[GGA-PBE] chalcopyrite MgSiAs2 in I-42d: density = 3.486 g/cm³, mean distance to the nearest neighbour = 2.449 Å, lattice constant a = 5.968 Å, lattice constant c = 10.82 Å, mean distance from the As site to its 2 nearest neighbours = 2.386 Å; vs lab value: a = 5.908, c = 10.6 Å
[GGA-PBE] rock-salt NbC in Fm-3m, +0.75% biaxial strain in the (001) plane: density = 7.675 g/cm³, mean distance to the nearest neighbour = 2.232 Å, shortest distance from Nb to its first shell of neighbours = 2.232 Å, longest distance from Nb to its first shell of neighbours = 2.255 Å, strain normal to the (001) plane = -0.264 %; vs lab value: unstrained NbC (rock-salt, Fm-3m): density 7.6 g/cm³
[GGA-PBEsol] HfTa2Nb2N5 in Amm2: density = 12.35 g/cm³, mean distance to the nearest neighbour = 2.173 Å, lattice constant a = 4.388 Å, lattice constant b = 4.389 Å, lattice constant c = 22.23 Å
[r2SCAN+D3(BJ)] 1T-ZrSe2: density = 5.406 g/cm³, mean distance to the nearest neighbour = 2.689 Å, lattice constant a = 3.786 Å, lattice constant c = 6.167 Å, shortest distance from Zr to another atom = 2.689 Å; vs lab value: density 5.48 g/cm³ (hexagonal), a = 3.771, c = 6.129 Å
[rev-vdW-DF2] Re4SeTe7 in P3m1: density = 9.394 g/cm³, mean distance to the nearest neighbour = 2.674 Å, lattice constant a = 3.640 Å, lattice constant c = 26.45 Å, mean distance from the Re site to its 6 nearest neighbours = 2.681 Å
[GGA-PBEsol] orthorhombic NiCoMo2 in Pmmm: density = 10.19 g/cm³, mean distance to the nearest neighbour = 2.587 Å, lattice constant a = 2.617 Å, lattice constant b = 3.694 Å, lattice constant c = 5.216 Å, mean distance from the Mo site to its 12 nearest neighbours = 2.613 Å
[GGA-PBE] Ba2SbTaO6 in P4/mmm: density = 7.219 g/cm³, mean distance to the nearest neighbour = 2.244 Å, lattice constant a = 4.236 Å, lattice constant c = 8.633 Å, mean distance from the Sb site to its 6 nearest neighbours = 2.199 Å
[GGA-PBEsol] NiPtAg2Co4 in P4/mmm: density = 11.48 g/cm³, mean distance to the nearest neighbour = 2.544 Å, lattice constant a = 4.372 Å, lattice constant c = 10.67 Å, mean distance from the Co site to its first shell of neighbours = 2.698 Å
[rev-vdW-DF2] PdSe2 in Pa-3, +1.2% uniaxial strain along [001]: density = 7.259 g/cm³, mean distance to the nearest neighbour = 2.507 Å, shortest distance from Pd to its first shell of neighbours = 2.593 Å, longest distance from Pd to its first shell of neighbours = 2.630 Å, mean transverse strain = -0.492 %; vs lab value: unstrained PdSe2 (distorted pyrite-type orthorhombic, Pbca): density 6.77 g/cm³
[GGA-PBEsol] tetragonal SnZrHfGeO8 in I-4: density = 7.534 g/cm³, mean distance to the nearest neighbour = 1.928 Å, lattice constant a = 4.973 Å, lattice constant c = 10.50 Å, mean distance from the Sn site to its 4 nearest neighbours = 1.988 Å
[GGA-PBE] rhombohedral CdHgSeTe in R3m: density = 6.470 g/cm³, mean distance to the nearest neighbour = 2.751 Å, lattice constant a = 4.554 Å, lattice constant c = 22.28 Å, mean distance from the Cd site to its 4 nearest neighbours = 2.775 Å
[GGA-PBE] BP in Fm-3m: density = 3.443 g/cm³, mean distance to the nearest neighbour = 2.160 Å, lattice constant a = 4.320 Å, shortest distance from B to another atom = 2.160 Å; vs lab value: BP (sphalerite, F-43m): density 2.97 g/cm³ (theoretical (X-ray) density)